the tantalum selenide TaSe₄ in #124 was studied in HSE06, where its computed Eg equals 0.00 eV.
BaSc2TiO6 in R32 was studied in HSE06, where its computed Eg equals 3.31 eV.
Within HSE06, the lithium gold oxide Li₃AuO₃ in #136 (at the lattice parameters of Li₃CuO₃) is found to have a computed Eg of 3.50 eV.
Within r²SCAN, ordered Cd₀.₂₅Zn₀.₇₅S₀.₅Se₀.₅ in #160 ((112̄0) biaxial strain, ε = -1.2%) is found to have a computed Eg of 1.82 eV.
Within PBEsol, MoRu₂Co intermetallic in #123 (at the lattice parameters of NbRu₂Co) is found to have a computed Eg of 0.00 eV.
AlBNAs in P-6m2 was studied in rVV10, where its computed Eg equals 0.65 eV.
Within r²SCAN, AsNbO4 in P-4m2 is found to have a computed Eg of 0.16 eV.
Within HSE06, anatase-type tin dioxide is found to have a computed Eg of 3.27 eV. In experiments on SnO2 (rutile, P42/mnm), the band gap is 3.8 eV (powder, UV-vis-NIR diffuse reflectance).
Within PBE0@PBE, PbCaC₂O₆ in #148 is found to have a computed Eg of 6.48 eV.
ordered BaSn₀.₅Ge₀.₅F₆ in #12 was studied in HSE06@PBE, where its computed Eg equals 7.72 eV.
Within revPBE, NaCl-type zirconium monosulfide is found to have a computed Eg of 0.00 eV. When it is measured, the band gap is 0 eV (NaCl type, a metal, no gap).
Within GW (G0W0 from LDA), ordered In₀.₅Al₀.₅Sb in #115 (under uniaxial strain of +2.4% in the [001] direction, other dimensions fixed) is found to have a computed Eg of 0.83 eV.